First-principles data

crystal  symmetry  functional  V/N [Å³/atom]  lab value
KSc3Zr2N6  P-3m1  r²SCAN  12.8  -
Lu7AgGe4O20  P-1  r²SCAN  13.3  -
PaMn2  Fd-3m  r²SCAN  16.5  -
Mn6Sn2C3  P42/m  r²SCAN  13.1  -
BaLa2Ga3Al2  R-3m  r2SCAN+rVV10  28.0  -
TiGeSb  Pnma  r²SCAN  19.0  TiGeSb (P4/nmm): volume = 18.76 Å³/atom (295 K, diffraction)
Ta2W6CoAl  P2/m  r²SCAN  15.7  -
PdGe7V16O48  P-1  r2SCAN+U  10.2  -